Computed values

According to optB86b-vdW, the monoclinic MgPb6S7 (100) surface (space group C2/m) (12.9 Å slab) has a calculated minimum vertical band gap of 1.489 eV. At the HSE06 level, a free-standing 2D crystal of Mo3S2Se4 shows a calculated largest spacing between adjacent energy levels near the Fermi level of 2.057 eV and a calculated highest occupied to lowest unoccupied eigenvalue gap of 2.057 eV. According to HSE06, a (10-10)-oriented film of TiCoGe (approximately 10 Å thick, indexed in the unit cell of the ordered structure) has a workfunction of 4.74 eV. According to PBEsol0, neutral Ar_i in triclinic MgSc2VO6 (space group P1) (30-atom supercell) has a calculated largest spacing between adjacent energy levels near the Fermi level of 3.479 eV, a calculated highest occupied to lowest unoccupied eigenvalue gap of 3.479 eV, a net μ_spin per cell of 3 μ_B and a largest local spin magnetic moment μ_spin of 0.821 μ_B. According to HSE06, the (110) surface of KHgTlTe (space group F-43m) (11.3 Å film) (remark: doubtful: the cells may differ in a second way, such as a distortion that only some of them made, so their differences needn't come from the stated change) has an ionization potential (IP) of 4.08 eV. According to MACE-MPA-0 (machine-learned potential), Sc5Ti3N8 (space group R-3m) has an elastic stiffness constant C44 of 161.8 GPa and a Poisson's ratio (Voigt–Reuss–Hill average) of 0.205. According to PBEsol, neutral Ag_Sc in tetragonal Sc2AgGa (space group P4/mmm) (32-atom simulation cell, with respect to the elemental phases) has a ΔE_f of 0.90 eV. At the r2SCAN level, the (100) surface of Pd4Au3Sn (space group I4/mmm) (8.4 Å film) shows a workfunction of 4.96 eV. According to N12-SX, the orthorhombic BaSrMgAs2 (100) surface (space group Cmc2_1) (9.0 Å slab) has an ionization potential (IP) of 3.50 eV. At the HSE06 level, the monoclinic ordered Sr0.2Ca0.8S (100) surface (space group C2/m) (17.5 Å slab) shows a surface formation energy of 1.26 J/m^2. According to HSE06, the monoclinic K3LaF6 (010) surface (space group C2/m) (6.7 Å slab) has a calculated band gap of 7.18 eV. At the r2SCAN+rVV10 level, neutral V_Te (next to 3 Cd and 3 Pb) in trigonal Pb2CdTe3 (space group P-3m1) (24-atom simulation cell, with respect to the elemental phases) shows a ΔE_f of 2.34 eV. According to r2SCAN, In substituting for Tl in Rb2NaTlF6 (space group Fm-3m) (1 in 4) has a lattice parameter a of 8.763 Å, an average distance from the impurity site to the 6 nearest atoms of 2.083 Å and a change in average atomic volume of -1.085 %. According to HISS, the orthorhombic ordered Mg0.5Cd0.5O (001) surface (space group Pmmn) (12.8 Å slab) (remark: doubtful: it includes the strain energy of another functional's geometry) has a surface formation energy of 1.36 J/m^2. At the LDA level, monoclinic CoMnS3 (space group P2_1/m) shows a total magnetic moment per atom of 0.45 μB per atom. At the PBEsol level, a (110)-oriented film of MgPdAuZn (film thickness ~13 Å) shows an electronic DOS in a window of about ±0.2 eV centered on the Fermi energy of 0.397 states/eV per atom. According to PBEsol, monoclinic MgCdTeSe (space group Cc) has a ΔE_f of -0.74 eV atom⁻¹. According to HSE06, P substituting for O in Ba2BiTaO6 (space group R-3) (1 in 24) has a calculated largest spacing between adjacent energy levels near the Fermi level of 2.101 eV and a calculated highest occupied to lowest unoccupied eigenvalue gap of 0.000 eV. Measurements on Ba2BiTaO6 (R-3) find a band gap of 3.2 eV (film, 40 nm, optical absorption). According to r2SCAN, the (110) surface of W5Cr (space group C2/m) (8.9 Å film) has a workfunction of 3.98 eV. At the vdW-DF2 level, the monoclinic CoNiInSb (001) surface (space group P2_1) (15.3 Å slab) shows a workfunction of 4.39 eV. According to WC, the monoclinic LaCoAl (010) surface (space group C2/m) (4.4 Å slab) has an electronic DOS in a window of about ±0.2 eV centered on the Fermi energy of 0.740 states/eV per atom. At the HISS level, the (100) surface of InSbSe3 (space group Pnma) (5.0 Å film) shows a calculated minimum vertical band gap of 1.348 eV. Measurements on bulk InSbSe3 (Pnma) find a band gap of 0.92 eV (optical measurement). According to vdW-DF-C09, P_As (6-fold site) in monoclinic BaAs2O6 (space group C2/c) (substituted fraction x = 1/8) has a calculated largest spacing between adjacent energy levels near the Fermi level of 3.275 eV and a calculated highest occupied to lowest unoccupied eigenvalue gap of 3.275 eV. According to HSE06, the orthorhombic CaY2Au2CuIn3 (110) surface (space group Amm2) (7.1 Å slab) has a workfunction of 3.28 eV.